Calculated properties

- TiAl3-type TaPd3: SevenNet-l3i5 (machine-learned potential) volume per atom 15.6 Å³/atom; vs measured: volume = 15.01 Å³/atom (diffraction)
- La2W (I4/mmm, tetragonal): PBEsol volume per atom 27.7 Å³/atom
- HoAs2O4I (P4/mmm): PBEsol volume per atom 15.0 Å³/atom
- W4Pd (Fmmm, orthorhombic): MACE-MPA-0 (machine-learned potential) volume per atom 15.7 Å³/atom
- RuTi2O6 (P312, trigonal), +1.5% biaxial strain parallel to (0001): PET-OMat-S (machine-learned potential) volume per atom 10.7 Å³/atom
- Sr2MgH6 (P-3m1), +1% uniaxial strain along [11-20]: mBEEF volume per atom 12.7 Å³/atom
- cubic perovskite CsMgF3, initially I4/mcm: PET-MAD-S 1.6 (machine-learned potential) volume per atom 14.7 Å³/atom
- TaTi3C2Ge2 (Pmm2, orthorhombic): MS0 volume per atom 14.2 Å³/atom